Simulation summary

Compound; Symmetry; Method; Result; measured
MgZnTeSe; P3m1, #156; HSE; "computed min. direct gap 2.23 eV; computed energy gap including spin-orbit interaction 1.92 eV; energy relative to competing phases 13 meV atom⁻¹"; -
Ba₂Be₂ZrO₆; C2/m, #12; HSE; computed min. direct gap 5.95 eV; -
InGaN2; C222; HSE; "computed min. direct gap 1.15 eV; computed energy gap including spin-orbit interaction 1.14 eV"; In0.5Ga0.5N (alloy, wurtzite, P63mc): band gap 1.75 eV (film, 295 K, optical absorption)
BaBeGeO₄; P31c, #159; HSE; computed min. direct gap 5.73 eV; -